Calculated properties

## D019 WIr3 (P63/mmc)
DFT-LDA results
electronic density of states near the Fermi level (within about 0.4 eV): 0.559 states/eV per atom

## Zn₂Sr (P6/mmm, No. 191)
r²SCAN results
V/N: 25.0 Å3/atom
measured: Zn2Sr (Imma): volume 24.28 Å³/atom (diffraction)

## Bi₂La₃Se (P3̄m1, No. 164)
GGA-PBEsol results
lowest zone-center optical phonon frequency (negative if imaginary): 63.61 cm⁻¹

## SnBa₄Te₃S₁₂ (Pm, No. 6)
r²SCAN results
directionally averaged hole effective mass (harmonic mean): 1.036 m₀
median optical transition energy E_med: 4.355 eV